{"formula": "AuPd", "sg": "P-6m2", "xc": "HSE12", "cell volume per atom [Å³/atom]": 16.3}
{"formula": "La2AgAuIn2Ga4", "sg": "C2", "xc": "DFT-PBEsol", "DOS near EF (about ±0.2 eV) [states/eV per atom]": 0.301}
{"formula": "Ba2CaAl2As4", "sg": "C2/m", "xc": "PET-OMAD-S (machine-learned potential)", "cell volume per atom [Å³/atom]": 26.2}
{"formula": "LuWF6", "sg": "Fm-3m", "xc": "OFR2", "cell volume per atom [Å³/atom]": 18.0}
{"formula": "Cs4BeSb2", "sg": "R-3m", "xc": "DFT-HSE06", "second-order elastic constant C13 [GPa]": 4.87, "second-order elastic constant C33 [GPa]": 27.52, "second-order elastic constant C44 [GPa]": 3.20, "Poisson's ratio (Hill)": 0.318, "longitudinal wave velocity of the polycrystalline aggregate [km/s]": 2.168, "vt (polycrystal) [km/s]": 1.119}
{"formula": "La6BiAsO12", "sg": "R-3", "xc": "DFT-r2SCAN", "highest Γ-point phonon frequency of the simulation cell [cm-1]": 497.4}
{"formula": "Mg2Pd3In", "sg": "R-3m", "xc": "DFT-PBEsol", "bulk modulus B0 [GPa]": 111}
{"formula": "ordered Ag2SnSe1.5S0.5Te", "sg": "P1", "xc": "DFT-PBEsol", "formation energy from the elements [eV atom⁻¹]": -0.15}
{"formula": "CuCrO2", "sg": "Cmcm", "case": "at 3 GPa", "experiment": "CuCrO2 (R-3m) at ambient pressure: volume = 10.91 Å³/atom (diffraction)", "xc": "DFT-PBEsol", "cell volume per atom [Å³/atom]": 10.2}
{"formula": "MgIrCuAl", "sg": "F-43m", "xc": "MS2", "cell volume per atom [Å³/atom]": 13.9}
{"formula": "ordered BaHf0.5Ti0.5RhSb2", "sg": "C222", "xc": "DFT-r2SCAN", "cell volume per atom [Å³/atom]": 26.8}
{"formula": "Cs2MgI2Cl2", "sg": "I4/mmm", "xc": "r²SCAN+D3(BJ)-ATM", "theoretical energy band gap [eV]": 4.12}
{"formula": "Rb2LiAlF6", "sg": "Fm-3m", "xc": "DFT-PBEsol", "formation energy from the elements [eV atom⁻¹]": -3.21}
{"formula": "monoclinic ZrO2", "case": "at 15 GPa", "experiment": "ZrO2 (P21/c) at ambient pressure: volume = 11.72 Å³/atom (diffraction)", "xc": "DFT-r2SCAN", "cell volume per atom [Å³/atom]": 10.7}
{"formula": "VRuGa", "sg": "I4mm", "xc": "MACE-MPA-0 (machine-learned potential)", "remark": "without LO-TO splitting", "highest optical phonon frequency at Γ [cm-1]": 239}
{"formula": "SiO2", "sg": "P6322", "case": "+1.6% uniaxial strain along [0001]", "xc": "Vashishta (force field)", "lowest q = 0 optical phonon frequency ν_opt (minus sign if imaginary) [cm-1]": -82.45}
{"formula": "Ca2AsCl", "sg": "P4/mmm", "xc": "vdW-DF2", "remark": "without LO-TO splitting", "highest optical phonon frequency at Γ [cm-1]": 210}
{"formula": "ordered Hf0.25Ti0.75C", "sg": "Pm-3m", "xc": "DFT-PBEsol", "DOS near EF (about ±0.2 eV) [states/eV per atom]": 0.145, "Voigt–Reuss–Hill shear modulus [GPa]": 185.5, "aggregate Young's modulus Y (VRH) [GPa]": 448.7, "second-order elastic constant C11 [GPa]": 537.6, "second-order elastic constant C12 [GPa]": 117.8, "second-order elastic constant C44 [GPa]": 170.7}
{"formula": "Sc2HfGa5", "sg": "I4mm", "xc": "DFT-PBEsol", "remark": "without LO-TO splitting", "highest optical phonon frequency at Γ [cm-1]": 270}
{"formula": "ordered K0.5Rb0.5NaCdTe2", "sg": "C222", "xc": "DFT-PBEsol", "formation energy from the elements [eV atom⁻¹]": -0.75}
{"formula": "Ti2VSi3", "sg": "Amm2", "case": "-1.6% biaxial strain in the (100) plane", "xc": "DFT-r2SCAN", "remark": "without LO-TO splitting", "highest optical phonon frequency at Γ [cm-1]": 423}
{"formula": "Ga2NAs", "sg": "P3m1", "case": "-0.5% biaxial strain in the (0001) plane", "xc": "PET-MAD-S 1.6 (machine-learned potential)", "energy relative to the unstrained structure [meV atom⁻¹]": 0.509, "average in-plane stress (tensile positive) [GPa]": -0.987}
{"formula": "CuAlCl4", "sg": "C2", "experiment": "CuAlCl4 (P-42c): optical gap = 4.39 eV (powder, diffuse reflectance)", "xc": "DD-r²SCANH", "theoretical energy band gap [eV]": 6.68}
{"formula": "B7N4As3", "sg": "I-4m2", "xc": "GFN1-xTB (tight binding)", "remark": "without LO-TO splitting", "highest optical phonon frequency at Γ [cm-1]": 978}